Computed values

We ran PBE on VGaP in P6̄2m, hexagonal and found that its computed band gap is 0.00 eV.
We ran PBE on MnSe in I4̄m2, tetragonal and found that its computed band gap is 1.29 eV. In the lab, MnSe (NaCl type, Fm-3m) shows a band gap of 2.5 eV.
When rock-salt InN (-0.8% [001] uniaxial strain) is calculated with MACE-MPA-0 (machine-learned potential), the min. optical phonon freq. at Γ (imag. as negative) is 199.3 cm-1.
We ran PBE on Ti₇CN₆ in R3̄m, rhombohedral (-1.2% [0001] uniaxial strain) and found that its lattice constant a is 3.022 Å, its c-axis length is 51.06 Å, its D_calc is 5.317 g/cc, its avg. NN distance r_NN is 2.121 Å, its shortest bond length from N to its first coordination sphere is 2.119 Å and its longest N–X distance (X = first-shell neighbor) is 2.153 Å.
When InBP₂ in R3m, rhombohedral is calculated with PET-OMAD-S (machine-learned potential), the elastic tensor component C44 is 44.38 GPa.
We ran r2SCAN on B1 CaTe (-2% [001] uniaxial strain) and found that its computed band gap is 1.92 eV. When unstrained CaTe (Fm-3m) is measured, the optical gap is 4.1 eV.
We ran LDA on CdGe₂CuO₄ in Pmm2, orthorhombic (pressure: 6 GPa) and found that its N(E) within ~0.2 eV of E_F is 0.352 states/eV per atom.
We ran LDA on PdCoPt₃Ni₃ in P4̄m2, tetragonal and found that its cell volume per atom is 12.5 Å^3/atom.
We ran r2SCAN on PtNiGeSi in Pm, monoclinic (ε_biax = -2% in the (010) plane) and found that its computed band gap is 0.00 eV.
We ran optB88-vdW on AuCoSn₈ in C222, orthorhombic (remark: doubtful) and found that its N(E) within ~0.2 eV of E_F is 0.426 states/eV per atom.
We ran MACE-MPA-0 (machine-learned potential) on Ba2AlSbO6 in P4/mmm (remark: without LO-TO splitting) and found that its highest-frequency Γ mode without LO–TO splitting is 650 cm-1.
We ran PBE on calcite-type CoCO₃ (remark: not the ground state) and found that its magnetic moment per atom is 0.60 μB/atom.
When Mg2CdSnO4 in Pm (at 4 GPa) is calculated with rev-vdW-DF2 (remark: doubtful: the cells may differ in a second way, such as a distortion that only some of them made, so their differences needn't come from the stated change), the cell volume per atom is 12.3 Å^3/atom.
We ran PBEsol on Pb₂ZrTiO₆ in P4/mmm, tetragonal (using the Ba₂ZrTiO₆ cell parameters) and found that its effective mass of electrons is 0.27 mₑ.
When Ag in Fm-3m is calculated with GFN1-xTB (tight binding), the relative energy E_rel (reference: P63/mmc structure) is -3.13 meV/atom.
When ordered Ge₀.₂₅Si₀.₇₅ in Pm, monoclinic (ε_biax = -3% in the (001) plane) is calculated with GFN1-xTB (tight binding), the computed band gap is 0.00 eV.